First-principles data

Within DD-r2SCANH with spin-orbit coupling, Bi2TiO5 (Pnma) is found to have a DD-r²SCANH E_g(min. direct) − E_g(fundamental) of 0.28 eV.
Within HSE06 hybrid DFT, monoclinic As4 In2 O16 Sr3 (P21/c) is found to have a net spin moment of 0.0 μ_B/atom.
orthorhombic Cs1 Hg2 (Imma) was studied in r2SCAN+rVV10, where its bulk modulus B_0 equals 16 GPa.
Within r2SCAN+U, cubic F48 Gd7 Sc1 V8 (Fm-3m) (remark: the magnetic order is undecided) is found to have a largest local moment of 6.85 Bohr magnetons, a saturation magnetic polarisation J_s of 0.34 T and an energy change from FM to the most stable non-FM ordering of -1 meV per magnetic atom.
rhombohedral Bi1 Rb1 S2 (R-3m) was studied in HSE06 with spin-orbit coupling, where its theoretical band gap equals 1.5 eV. In the lab, it shows a band gap of 1.36 eV (300 K, thermal gap).
The (021) surface of CaPtGa4 (Cmcm) was studied in r2SCAN+rVV10, where its work function Φ equals 3.6 eV.
rhombohedral Al1 Ir3 Sc1 Y1 (R3m) was studied in r2SCAN meta-GGA, where its atomic volume equals 17 Å³ per atom.
orthorhombic Ca1 O5 Ti2 (Pmmn) was studied in r2SCAN meta-GGA, where its mass density equals 3.49 g/cm³, its formation energy ΔE_cp relative to the most competing phases equals 24 meV per atom and its cohesive energy E_c equals 6.59 eV per atom.